| Crystal | Space group | System | observed | Functional | Remark | Result |
|---|---|---|---|---|---|---|
| AlRuLa2O6 | P4/mmm, tetragonal | - | - | CHGNet 0.3.0 (machine-learned potential) | - | lowest optical phonon at the zone centre (negative if imaginary) -240.5 cm⁻¹ |
| ordered Ge0.75Si0.25 | P-3m1, trigonal | uniaxial strain ∥ [0001]: -0.8% | - | DFT (PBE) | without LO-TO splitting | highest zone-center phonon 385 cm⁻¹ |
| Al2GaB3N6 | P3m1, trigonal | pressure: 4 GPa | - | r2SCAN+rVV10 | - | density of states within about 0.4 eV of the Fermi level 0.032 states/eV per atom |
| alpha-yttrium | - | pressure: 2 GPa | - | DFT (PBE) | - | density of states within about 0.2 eV of the Fermi level 1.947 states/eV per atom; mean Fermi velocity 2.590 10⁵ m/s; Drude plasma energy (mean over directions) 4.130 eV; Drude plasma energy (in the basal plane) 3.468 eV; Drude plasma energy (along c) 5.207 eV; resistivity times mean free path, ρλ (mean over directions) 9.861 10⁻¹⁶ Ω m² |
| tetragonal WSi2 | I4/mmm | -1.5% biaxial strain in the (100) plane, other dimensions held | - | DFT (PBEsol) | - | lowest optical phonon at the zone centre (negative if imaginary) 277.1 cm⁻¹ |
| C15 Bi2K | - | - | - | DFT (PBEsol) | doubtful | density of states within about 0.2 eV of the Fermi level 0.613 states/eV per atom |
| VZrHfO6 | P3m1, trigonal | - | - | SevenNet-0 (machine-learned potential) | - | volume 10 Å³ per atom |
| LiScO2 | I41/amd | - | - | SevenNet-0+D3(BJ) (machine-learned potential) | - | volume 10 Å³ per atom |
| Ge6SSe5 | C2/m | - | - | DFT (PBE) | - | volume 22 Å³ per atom |
| rock-salt NaCl | Fm-3m | - | - | MS2 | - | electron effective mass 0.41 electron masses |
| ordered PbS0.5Se0.5 | R-3m, rhombohedral | - | - | DFT (r2SCAN) | - | volume 28 Å³ per atom |
| Sn2Cu3Ni2Co | Pm, monoclinic | uniaxial strain ∥ [100]: -1.5% | - | DFT (PBEsol) | - | density of states within about 0.2 eV of the Fermi level 0.604 states/eV per atom; energy relative to the unstrained cell 1.262 meV/atom; uniaxial stress, positive in tension -1.924 GPa |
| SbFeO3 | R3m, rhombohedral | - | - | r2SCAN+rVV10 | - | electron effective mass 2.71 electron masses |
| Zn2Cu3 | R-3m, rhombohedral | - | - | DFT (PBEsol) | - | density of states within about 0.2 eV of the Fermi level 0.267 states/eV per atom |
| Na2TaNbO6 | Pmm2 | - | - | DFT (PBEsol) | doubtful | electron effective mass 0.41 electron masses |
| hexagonal diamond elemental silicon | P6_3/mmc, hexagonal | +3.6% (0001) biaxial strain | unstrained Si (Fd-3m): volume = 20.02 Å³/atom (298 K, diffraction) | DFT-LDA | - | volume 21 Å³ per atom |